- Co3O2(BO3) in P2/m: r2SCAN+U net magnetic moment 0.9 μB per atom
- tetragonal lithium thallium chloride (LiTl$_{4}$Cl$_{5}$) in P4/m: r2SCAN density 6.05 g/cm³, energy above competing phases 32 meV/atom, cohesive energy 2.96 eV/atom
- tetragonal LaRu$_{2}$Zn$_{2}$ intermetallic in P4/nmm: r2SCAN largest atomic moment 1.26 μB, magnetisation 0.00 T, size of the spin polarisation at Fermi level 0.0 %, lead of parallel spins over the best other order 0.0 meV per magnetic atom
- tetragonal lithium calcium fluoride (Li$_{2}$CaF$_{4}$) in P4/nmm: r2SCAN formation energy -3.6 eV per atom
- monoclinic cerium thorium nitride (CeThN$_{3}$) in C2/m: HSE06 calculated band gap 1.2 eV
- monoclinic yttrium telluride (Y$_{2}$Te$_{3}$) in P2$_{1}$/m: r2SCAN+rVV10 density 5.38 g/cm³, cohesive energy 4.86 eV/atom
- Ba2FeWO6 in I4/mmm: r2SCAN+U net magnetic moment 0.0 μB per atom
- orthorhombic CrMnS$_{2}$Cl in Pnma: r2SCAN+rVV10 density 3.65 g/cm³, energy above competing phases 144 meV/atom, cohesive energy 4.07 eV/atom
- hexagonal WGd$_{3}$O$_{6}$Cl$_{3}$ in P6$_{3}$/m: r2SCAN (remark: the magnetic order is undecided) net magnetic moment 1.6 μB per atom
- KLi4Br5 in Cc: r2SCAN formation energy -1.8 eV per atom
- orthorhombic MnGeO$_{3}$ in Fddd: r2SCAN+U volume 11 Å³ per atom [lab value: MnGeO3 (Pbca): volume 12.20 Å³/atom (diffraction)]
- YBO3 in R-3c: HSE06 calculated least direct gap 7.05 eV
- KCuO in I4/mmm: HSE06 calculated least direct gap 2.92 eV
- monoclinic strontium vanadium oxide (SrV$_{2}$O$_{6}$) in C2/m: r2SCAN density 3.66 g/cm³, energy above competing phases 10 meV/atom, cohesive energy 5.94 eV/atom
- KMg4P3 in R-3m: LAK density 2.06 g/cm³, energy above competing phases 25 meV/atom
- orthorhombic InLiGeO$_{4}$ in Imma: HSE06 calculated least direct gap 4.13 eV
- rhombohedral calcium zinc oxide (CaZnO$_{2}$) in R$\bar{3}$m: r2SCAN formation energy -2.3 eV per atom
- monoclinic silver bismuth cadmium oxide (AgBiCdO$_{4}$) in P2/m: r2SCAN+rVV10 formation energy -0.8 eV per atom
- tetragonal cesium gold oxide (Cs$_{4}$Au$_{2}$O) in I4/mmm: r2SCAN density 5.19 g/cm³, energy above competing phases 50 meV/atom, cohesive energy 2.43 eV/atom
- rhombohedral barium iron titanium oxide (Ba$_{2}$FeTiO$_{6}$) in R$\bar{3}$m: r2SCAN+U calculated band gap 1.8 eV
- triclinic palladium platinum iodide (PdPtI$_{4}$) in P$\bar{1}$: optB86b-vdW net magnetic moment 0.0 μB per atom
- KPtTlH6 in F-43m: r2SCAN formation energy -0.2 eV per atom
- monoclinic Ti$_{2}$GeO$_{6}$ in C2: HSE06 calculated least direct gap 4.83 eV, density 4.43 g/cm³
- aluminum nitride (AlN): HSE06 volume 10 Å³ per atom [lab value: volume 10.43 Å³/atom (diffraction)]